Calculated properties

DFT (r2SCAN) predicts that monoclinic CsCmW₂O₈ (C2/c) has an atomic volume of 14.3 A^3/atom.

DFT (r2SCAN) gives HfZr2Pd4Sb4 (Pm) an atomic volume of 20.9 A^3/atom.

DFT (r2SCAN) predicts that monoclinic Ag₃AlS₃ (P2₁/c) has an atomic volume of 20.4 A^3/atom.

r2SCAN+rVV10 gives triclinic Ag₂PbRhCl₈ (P-1) an atomic volume of 24.0 A^3/atom.

DFT (r2SCAN) predicts that orthorhombic Hf₂TiNiCu₂Al₃ (Amm2) has an atomic volume of 15.4 A^3/atom.

DFT (r2SCAN) predicts that trigonal PbHgCdF₆ (P-31c) has an atomic volume of 17.1 A^3/atom.

DFT (r2SCAN) gives orthorhombic MnCo (Pmm2) an atomic volume of 12.4 A^3/atom.

DFT (r2SCAN) predicts that hexagonal Hf₄GaC₂Te (P-6m2) has an atomic volume of 16.9 A^3/atom.

DFT (r2SCAN) gives CaAg7Al5 (Imm2) an atomic volume of 17.6 A^3/atom.

DFT (r2SCAN) predicts that monoclinic La₂Ir₂Zn₃ (C2/m) has an atomic volume of 20.2 A^3/atom.

DFT (r2SCAN) gives tetragonal CaTaNbIr₂ (I-4m2) an atomic volume of 20.6 A^3/atom.

DFT (r2SCAN) predicts that orthorhombic Ca₂PtAuAl₄ (Amm2) has an atomic volume of 20.1 A^3/atom.

DFT (r2SCAN) predicts that triclinic Ca₅(AsO₄)₃F (P-1) has an atomic volume of 13.3 A^3/atom. In experiments on it, the volume is 13.46 Å³/atom (diffraction).

DFT (r2SCAN) predicts that hexagonal CaNi₂Si (P6₃/mmc) has an atomic volume of 16.7 A^3/atom. In experiments on it, the volume is 17.16 Å³/atom (diffraction).

DFT (r2SCAN) gives trigonal AgScS₂ (P3m1) an atomic volume of 20.9 A^3/atom.

r2SCAN+rVV10 predicts that Cs2OsBrCl5 (I4mm) has an atomic volume of 29.6 A^3/atom.

DFT (r2SCAN) predicts that tetragonal Ag₂Au₃ (P4/m) has an atomic volume of 17.4 A^3/atom.

r2SCAN+rVV10 predicts that monoclinic C₁₈H₁₀S₂ (P2₁/c) has an atomic volume of 10.1 A^3/atom. Experimentally, it has a volume of 10.55 Å³/atom (120 K, diffraction).

r2SCAN+rVV10 predicts that monoclinic Rb₂ThBr₄F₂ (C2/m) has an atomic volume of 30.6 A^3/atom.

DFT (r2SCAN) predicts that tetragonal Fe₂AlB₂ (P4/mbm) has an atomic volume of 8.8 A^3/atom. In the lab, Fe2AlB2 (Cmmm) shows a volume of 9.28 Å³/atom (diffraction).

DFT (r2SCAN) gives tetragonal LaMgRu₂Ge₂ (P4mm) an atomic volume of 20.0 A^3/atom.

r2SCAN+rVV10 gives Ca4ScSe5 (I4/mmm) an atomic volume of 24.4 A^3/atom.

r2SCAN+rVV10 predicts that rhombohedral K₄Np₃HfS₈ (R-3m) has an atomic volume of 25.6 A^3/atom.

DFT (r2SCAN) predicts that rhombohedral CaTi₄(AsO₄)₆ (R-3) has an atomic volume of 13.9 A^3/atom.

DFT (r2SCAN) predicts that SrPdPtAl2 (P4/nmm) has an atomic volume of 19.8 A^3/atom.

DFT (r2SCAN) gives monoclinic La₄NSeS₂ (P2/m) an atomic volume of 24.6 A^3/atom.

DFT (r2SCAN) gives orthorhombic Ni₃Rh₃Ga₂ (Pmmm) an atomic volume of 12.6 A^3/atom.

DFT (r2SCAN) predicts that rhombohedral Sc₄CoNi₂ (R-3m) has an atomic volume of 17.4 A^3/atom.

DFT (r2SCAN) gives tetragonal CrAl₃ (I4/mmm) an atomic volume of 14.8 A^3/atom.

r2SCAN+rVV10 predicts that cubic Sr₄As₂Se (Fd-3m) has an atomic volume of 38.5 A^3/atom.

r2SCAN+rVV10 gives monoclinic C₆H₅O₃N (P2₁) an atomic volume of 9.1 A^3/atom. Experimentally, it has a volume of 9.62 Å³/atom (200 K, diffraction).

r2SCAN+rVV10 predicts that C14H9IN2 (P-1) has an atomic volume of 11.1 A^3/atom.